Simulation summary

In the lab, In2S3 (R-3c) shows a = 6.561, c = 17.57 Å (diffraction). In the lab, In2S3 (I41/amd) shows a density of 4.63 g/cm³.
Q: What does DFT (PBEsol) give for ε-In<sub>2</sub>S<sub>3</sub>?
A: The lattice constant a is 6.574 Å, the lattice constant c is 17.61 Å, the density is 4.925 g/cm³ and the mean distance to the nearest neighbour is 2.558 Å.

Q: What does DFT (PBEsol) give for Sc4AlGaN6 (P4/nmm)?
A: The lattice constant a is 3.113 Å, the lattice constant c is 26.13 Å, the density is 4.730 g/cm³, the mean distance to the nearest neighbour is 2.123 Å, the shortest distance from Sc to its first shell of neighbours is 2.108 Å and the longest distance from Sc to its first shell of neighbours is 2.309 Å.

Q: What does DFT-LDA give for InGa<sub>5</sub>As<sub>3</sub>P<sub>3</sub> (P3m1)?
A: The volume is 21.6 Å³/atom.

Task: estimate the MS2 result for Sr<sub>2</sub>BiNbO<sub>6</sub> (P4/mmm).
Answer: theoretical band gap 0.00 eV

Task: estimate the DFT-LDA result for AuAg (Fd-3m) (remark: doubtful: it includes the strain energy of another functional's geometry).
Answer: energy relative to the R-3m order -0.133 meV/atom

Task: estimate the DFT (PBE) result for a 2D sheet of PtZrTiS<sub>6</sub> (under an in-plane biaxial strain of +0.75%).
Answer: electron affinity 5.26 eV

Measurements on Ga0.5Al1.5O3 (alloy, R-3c) find a band gap of 7.88 eV (film, XPS energy-loss onset).
Q: What does HSE06@PBE give for ordered Ga<sub>0.5</sub>Al<sub>1.5</sub>O<sub>3</sub> (R3)?
A: The theoretical band gap is 6.66 eV.

Q: What does PBE+U give for Cr<sub>2</sub>TeO<sub>6</sub> (P4<sub>2</sub>/mnm)?
A: The energy of formation is -2.02 eV/atom.

Task: estimate the DFT-LDA result for Cd<sub>2</sub>HgZnS<sub>4</sub> (Cm).
Answer: theoretical band gap 0.38 eV

Task: estimate the DFT-LDA result for tetragonal NbRu.
Answer: density of states within about 0.2 eV of the Fermi level 1.195 states/eV per atom and mean Fermi velocity 4.548 10⁵ m/s

In experiments on CuBr (P63mc), the volume is 23.77 Å³/atom (diffraction).
Q: What does MS2 give for beta-CuBr (P63mc)?
A: The volume is 22.6 Å³/atom.

Q: What does DFT (PBEsol) give for Al<sub>2</sub>NP (P-4m2) (+2.4% biaxial strain parallel to (110))?
A: The volume is 15.2 Å³/atom.

Task: estimate the DFT-LDA result for CdZnSSe (P3m1) (+3.6% strain along [0001], no Poisson relaxation) (remark: without LO-TO splitting).
Answer: top optical phonon 261 cm-1

Q: What does DFT (PBEsol) give for Sr<sub>2</sub>CeWS<sub>6</sub> (P4/mmm) (pressurized to 2 GPa) (remark: doubtful)?
A: The net moment is 0.01 μB/atom.

Q: What does DFT (PBE) give for SrAg4Bi2 (R-3m)?
A: The density of states within about 0.2 eV of the Fermi level is 0.169 states/eV per atom.

Measurements on BaTiO3 (P4mm) find a band gap of 3.1 eV (single crystal).
Task: estimate the PBE0 result for tetragonal BaTiO<sub>3</sub>.
Answer: theoretical band gap 4.00 eV

Task: estimate the DFT (PBEsol) result for MgCu2-type LuAl<sub>2</sub>.
Answer: lowest optical phonon at the zone centre (negative if imaginary) 110.8 cm⁻¹

Q: What does DFT (PBEsol) give for Sc<sub>2</sub>InGaO<sub>6</sub> (P-3m1) (-1.6% biaxial strain parallel to (0001))?
A: The hole mass (harmonic mean over directions) is 0.766 m_e, the energy relative to the unstrained cell is 8.367 meV/atom and the mean in-plane stress, positive in tension is -7.018 GPa.

Task: estimate the rVV10 result for hcp Al (-1% biaxial strain parallel to (0001)) (remark: without LO-TO splitting).
Answer: top optical phonon 298 cm-1

Q: What does r2SCAN meta-GGA give for LaB<sub>6</sub> (Pm-3m) (pressurized to 2 GPa)?
A: The density of states within about 0.2 eV of the Fermi level is 0.122 states/eV per atom.

As measured, GaAlO3 (alloy, R-3c) has a band gap of 6.45 eV (film, XPS energy-loss onset).
Task: estimate the HSE06@PBE result for GaAlO3 (Cm) (-4.5% biaxial strain in the (001) plane, other dimensions held).
Answer: theoretical band gap 5.82 eV

Task: estimate the PET-OMAD-S (machine-learned potential) result for Cd3ZnTe2Se2 (Cmm2) (-0.75% uniaxial strain along [010]).
Answer: volume 29.4 Å³/atom

Measurements on GaSb0.5As0.5 (alloy, F-43m) find a band gap of 0.81 eV.
Q: What does HSE06 hybrid DFT give for ordered GaSb<sub>0.5</sub>As<sub>0.5</sub> (P3m1)?
A: The theoretical band gap is 0.00 eV.

Q: What does GFN1-xTB (tight binding) give for ordered Ge<sub>0.25</sub>Si<sub>0.75</sub> (Pmc2<sub>1</sub>)?
A: The lowest optical phonon at the zone centre (negative if imaginary) is 64.49 cm⁻¹.

Task: estimate the DFT (PBEsol) result for ordered Rb<sub>0.5</sub>K<sub>0.5</sub>Ag (Fm-3m) (pressurized to 2 GPa).
Answer: density of states within about 0.2 eV of the Fermi level 0.141 states/eV per atom

Task: estimate the optB88-vdW result for MgY<sub>4</sub>ScRh<sub>2</sub> (R-3m).
Answer: density of states within about 0.2 eV of the Fermi level 0.931 states/eV per atom

Q: What does DFT (PBE) give for Pt<sub>3</sub>Pd<sub>3</sub>GeSi<sub>2</sub> (P-62m) (+2.4% biaxial strain parallel to (0001))?
A: The density of states within about 0.2 eV of the Fermi level is 0.190 states/eV per atom, the energy relative to the unstrained cell is 7.541 meV/atom and the mean in-plane stress, positive in tension is 2.932 GPa.

Task: estimate the DFT (PBE) result for GeGa<sub>2</sub>Te<sub>4</sub> (I-4m2).
Answer: lowest optical phonon at the zone centre (negative if imaginary) -49.00 cm⁻¹

Q: What does r2SCAN meta-GGA give for NdOI (P4/nmm)?
A: The largest spin moment on one atom is 2.677 μB.

Q: What does DFT (PBE) give for ordered Ta<sub>0.75</sub>Nb<sub>0.25</sub>Ru (I4/mmm) (+3.6% strain along [001], no Poisson relaxation) (remark: doubtful)?
A: The energy relative to the unstrained cell is 19.47 meV/atom.

Experimentally, Si (α) has a density of 2.33 g/cm³ (298 K).
Q: What does DFT (PBEsol) give for Si (Pm-3m)?
A: The density is 2.924 g/cm³, the mean distance to the nearest neighbour is 2.517 Å, the lattice constant a is 2.517 Å and the mean distance from the Si site to its 6 nearest neighbours is 2.517 Å.

Q: What does r2SCAN meta-GGA give for AlSn (C2/m)?
A: The density of states within about 0.2 eV of the Fermi level is 0.506 states/eV per atom.